Simulation summary

We ran HSE06 on the YAu2(001) surface (I4/mmm, #139) (8.9 Å slab) and found that its calculated band gap is 0.0 eV. We ran SOGGA on ZnInAsSe (R3m, #160) (remark: doubtful: the gap is so narrow that the bands may be crossed or inverted) and found that its calculated band gap is 0.1 eV. We ran GW (G0W0@PBE) on an atomically thin sheet of SnZnS2 (Cm, #8) (layer number N = 1) and found that its calculated band gap is 3.5 eV. We ran r²SCAN on Fe8CoRhPt2 (C2/m, #12) and found that its calculated band gap is 0.0 eV. When the molybdenum digermanide(11-20) surface (P6222, #180) (8.8 Å slab) is calculated with AM05, the calculated band gap is 0.0 eV. Experiment gives bulk MoGe2 (phase not stated) a band gap of 0 eV (metallic, no gap). When the (110) surface of Rh3Ni (Pmmm) (10.8 Å film) is calculated with HSEsol, the calculated band gap is 0.0 eV. We ran HSE06 on a (001) film of Pt5Ni4 (about 8 Å thick ({210} on the underlying cubic axes)) and found that its calculated band gap is 0.0 eV. We ran HSE06 on the (100) surface of Sc2Mn2CSi2 (I4/mmm) (9.4 Å film) and found that its calculated band gap is 0.0 eV. We ran HSE06 on the (001) surface of IrRh2 (I41/amd) (5.7 Å film) and found that its calculated band gap is 0.0 eV. We ran HSE06 on Lu2O2Se (P-3m1) and found that its calculated band gap is 3.1 eV. We ran PBEsol on the (001) surface of FeCo2Al8 (Immm) (5.3 Å film) (remark: not the ground state) and found that its calculated band gap is 0.0 eV. When the Ta11Nb(010) surface (Cmmm, #65) (13.9 Å slab) is calculated with rev-vdW-DF2, the calculated band gap is 0.0 eV. We ran MS1 on the calcium silicon nitride(110) surface (I-42d, #122) (7.4 Å slab) and found that its calculated band gap is 3.0 eV. As measured, bulk CaSiN2 (Pbca) has an optical gap of 4.5 eV (at an unstated temperature, by diffuse reflectance). When an atomically thin sheet of LiTlCl4 (C2/m, #12) (2-layer slab) is calculated with HSE06+D3, the calculated band gap is 3.5 eV. We ran HISS on CsInBr3 (Fm-3m, #225) and found that its calculated band gap is 1.8 eV. When Au4AgIn (P2/m) is calculated with HISS, the calculated band gap is 0.0 eV.